Computed values

GGA-PBEsol gives LaTaO₄ (lanthanum tantalate) (Cmc2₁, orthorhombic) ((010) plane strained biaxially by -3.6%) (remark: without LO-TO splitting) a top zone-centre optical mode of 838 cm^-1. As measured, unstrained LaTaO4 (P21/c) has a highest zone-centre phonon of 832 cm⁻¹ (polycrystal, 97.5% dense, infrared reflectivity fit). rev-vdW-DF2 predicts that SnSiSe4 (I-4) has a formation enthalpy of -0.33 eV atom⁻¹. r²SCAN gives MgZn₂N₂ (P3̄m1, trigonal) ((0001) plane strained biaxially by +2%) an E(ε) − E(0) of 7.725 meV atom⁻¹ and a direction-averaged in-plane stress σ_ip (positive for tension) of 5.655 GPa. CAM-B3LYP+SOC gives HgZn₃Se₂Te₂ (R3m, rhombohedral) (-1% axial strain in the [11̄00] direction) a V/N of 27.5 Å³/atom. GGA-PBEsol gives VNiSi (C2/m, monoclinic) a calculated band-gap energy of 0.00 eV. SOGGA11 gives ordered In₀.₇₅Ga₀.₂₅N (I4̄2m, tetragonal) a V/N of 14.5 Å³/atom. GGA-PBEsol predicts that RbNaIn₂Si₂ (P4mm, tetragonal) has an electronic density of states near the Fermi level (within about 0.2 eV) of 0.171 states/eV per atom, an arithmetic mean of the Voigt and Reuss shear moduli of 10.38 GPa, a Young's modulus (Voigt–Reuss–Hill average) of 27.01 GPa, an elastic stiffness coefficient c11 of 50.66 GPa, an elastic stiffness coefficient c12 of 31.88 GPa and an elastic stiffness coefficient c13 of 13.18 GPa. r²SCAN gives ordered Cd₀.₂₅Zn₀.₇₅Se (P4̄m2, tetragonal) ((110) plane strained biaxially by +0.75%) a V/N of 24.3 Å³/atom. HSE predicts that La₃Zn₂Ga (P4/mmm, tetragonal) ((100) plane strained biaxially by -0.75%) has a calculated band-gap energy of 0.00 eV. r2SCAN0 gives In₃GaP₂As₂ (Cm, monoclinic) a V/N of 25.2 Å³/atom. GGA-PBEsol gives TaRu₂Al (I4̄m2, tetragonal) (remark: doubtful: the cell is unstable against strain in DFT) an elastic stiffness coefficient c11 of 261.1 GPa, an elastic stiffness coefficient c12 of 324.1 GPa, an elastic stiffness coefficient c13 of 161.1 GPa, an elastic stiffness coefficient c33 of 374.9 GPa and an elastic stiffness coefficient c44 of 94.36 GPa. vdW-DF3-opt1 gives Ca₂MgSi₃ (R3̄m, rhombohedral) an electronic density of states near the Fermi level (within about 0.2 eV) of 0.313 states/eV per atom. HSE gives Ca₂PdNiZn (Imm2, orthorhombic) ((001) plane strained biaxially by +1.5%) a calculated band-gap energy of 0.00 eV. HSE gives AgLi₂PS₄ (I4̄2m, tetragonal) a lowest optical-branch frequency at the BZ center (negative for an imaginary mode) of 53.90 cm^-1. HSE gives NbFeSb (F-43m) a calculated band-gap energy of 1.28 eV. In the lab, it shows a band gap of 0.51 eV (at an unstated temperature, from high-temperature transport measurements). r²SCAN predicts that Co₃Al₂Ge₂ (Immm, orthorhombic) has a lowest optical-branch frequency at the BZ center (negative for an imaginary mode) of 113.1 cm^-1.